Computed values

* rock-salt SnSe (space group Fm-3m): DFT-PBE longitudinal acoustic velocity (polycrystalline average) 3.855 km/s, isotropic aggregate VS 2.226 km/s, θD^el 242.8 K; vs measured: SnSe (Pnma): transverse speed of sound 1250 m/s, or 1.25 km/s (ultrasonic pulse echo), Debye temperature 141 K (from elastic constants, ultrasonic pulse echo); SnSe (α, Pnma): longitudinal speed of sound 2717 m/s
* Sr2CuWO6 (space group I4/m), +3% uniaxial strain along [100]: AM05 electronic DOS in a window of about ±0.2 eV centered on the Fermi energy 0.444 states/eV per atom, largest local spin magnetic moment μ_spin 0.000 μB; vs measured: unstrained Sr2CuWO6 (I4/m): ordered moment 0.57 μB (for Cu, 3 K, high-flux neutron powder diffraction)
* BiBe2Br (space group P3m1, trigonal): r²SCAN+D4 heat of formation 0.1 eV atom⁻¹
* CaH2 (space group Fm-3m, cubic): DFT-r2SCAN (remark: doubtful: it includes the strain energy of another functional's geometry) ΔE (vs. Pnma phase) 25.03 meV atom⁻¹